{"formula": "Ag2Zn2AlInSe6", "sg": "P1", "xc": "DFT-r2SCAN", "maximum zone-centre vibrational frequency of the computational cell [cm⁻¹]": 366.7, "enthalpy of mixing ΔH_mix from the Cm end members AgZnInSe3 and AgZnAlSe3 [meV/atom]": 1.437}
{"formula": "chalcopyrite MgGeP2", "case": "+1.6% uniaxial deformation along [001]", "xc": "r2SCAN+D3(BJ)", "static dielectric constant": 10.5}
{"formula": "La2AgAuIn2Ga4", "sg": "C2", "xc": "SevenNet-0 (machine-learned potential)", "average volume per atom [Å³/atom]": 22.8}
{"formula": "MgZn5S4Se2", "sg": "P3m1", "case": "under biaxial strain of +2% in the (0001) plane", "xc": "DFT-PBEsol", "frequency of the lowest Γ-point optical mode (negative values denote imaginary frequencies) [cm⁻¹]": 35.00, "mean high-frequency relative permittivity": 6.112, "orientationally averaged refractive index in the long-wavelength limit": 2.472, "ne − no": -0.035}
{"formula": "Cs2SiCl6", "sg": "Fm-3m", "xc": "DFT-PBEsol", "K0 [GPa]": 12}
{"formula": "MgGeAsP", "sg": "I212121", "xc": "DFT-r2SCAN", "mean high-frequency relative permittivity": 9.144, "orientationally averaged refractive index in the long-wavelength limit": 3.024}
{"formula": "WVS3Se", "sg": "P3m1", "xc": "optB88-vdW", "magnetic moment per atom [μ_B/atom]": 0.11}
{"formula": "NiAs-type PtSn", "sg": "P63/mmc", "xc": "DFT-r2SCAN", "remark": "without LO-TO splitting", "highest optical phonon frequency at Γ [cm⁻¹]": 187}
{"formula": "Hg2Zn3S4Se", "sg": "R3m", "xc": "DFT (LDA)", "average volume per atom [Å³/atom]": 21.5}
{"formula": "orthorhombic LaGaO3", "sg": "Pnma", "xc": "DFT-HSE06", "average volume per atom [Å³/atom]": 11.8, "expt.": "volume = 11.74 Å³/atom (diffraction)"}
{"formula": "TaRu3Al2", "sg": "P4/mmm", "case": "in the unit cell of TaRu3In2", "xc": "DFT-r2SCAN", "average distance from each atom to its closest neighbor [Å]": 2.723, "Al-site bond length averaged over the 14 nearest neighbours [Å]": 2.939}
{"formula": "Cs2ThBr5I", "sg": "I4mm", "case": "+0.8% uniaxial deformation along [100]", "xc": "DFT-HSE06", "calculated band-gap energy [eV]": 4.85}